BiSbSe2Te, P substituting for Te in a sheet, 1 in 7 / hybrid DFT (HSE06) (remark: doubtful) / electron affinity (EA) 5.89 eV
Ag2S [Cmcm], (100) surface, 9.3 Å film / DFT (PBEsol) / surface energy γ 0.32 J m-2
SnPt₂Se₆ [No. 12], Cl_Se defect (next to 3 Pt), 1 in 18 / PBE+D3(BJ) / lattice parameter along the a axis 11.42 angstrom / unit cell dimension b 3.770 angstrom / unit-cell parameter c 10.21 angstrom / ⟨dNN⟩ (dopant site, 3-fold coordination) 2.595 angstrom / relative change in volume per atom -0.218 %
Ba2LaSbO6 [R-3], Mg substituting for La, 1 in 4 / HSEsol / calculated maximum gap around the Fermi energy 4.752 eV / calculated HOMO-LUMO gap 0.316 eV / maximum local spin moment 0.072 μ_B
LuAlO3 [R3c] / HSE06@PBE / calculated band gap Eg 6.79 eV
(001)-oriented CsI surface [No. 225], 11.7 Å film / HSE06+D3(BJ) / calculated minimum direct band gap 4.820 eV [experiment: bulk CsI (Pm-3m): band gap = 6.2 eV]
HfSi₅N₈ [No. 82], neutral Nᵢ defect, 28-atom cell / DFT (PBEsol) / total spin moment per cell 1 μ_B / maximum local spin moment 0.254 μ_B
(001)-oriented ScAlO₃ perovskite surface [No. 62], 5.0 Å film / DFT (r2SCAN) / electron affinity (EA) 2.58 eV